At the PET-OMat-S (machine-learned potential) level, Ca3Hg3As2P in #174 shows a cell volume per atom of 24 Å3/atom.

According to rVV10, YBr in #164 has a lowest zone-center optical phonon frequency (negative if imaginary) of 32.38 cm⁻¹.

According to DFT-PBEsol, LaScSi2O7 in #5 has a formation energy of -3.3 eV/atom.

At the DFT-PBEsol level, HgZn3Te4 in Amm2 (-3% uniaxial strain along [010], other dimensions held) shows an avg. NN distance rNN of 2.623 angstrom, a shortest Hg–X distance (X in the first shell) of 2.749 angstrom and a maximum distance from Hg to its first-shell neighbors of 2.751 angstrom.

Measurements on unstrained HgO (Imm2) find a volume of 16.13 Å³/atom (diffraction). According to MACE-MPA-0+D3(BJ) (machine-learned potential), hexagonal HgO (+1.5% biaxial strain in the (0001) plane) has a cell volume per atom of 17 Å3/atom.

According to DFT-PBEsol, face-centered cubic Rh has a DOS within ~0.2 eV of EF of 1.354 states/eV per atom and an average electron speed at the Fermi level of 5.901 10⁵ m/s.

At the MACE-MPA-0 (machine-learned potential) level, RuCo3NiSi10 in #8 (at 8 GPa) shows a cell volume per atom of 13 Å3/atom.

According to SevenNet-l3i5 (machine-learned potential), ScGa3O6 in Cm has a cell volume per atom of 12 Å3/atom.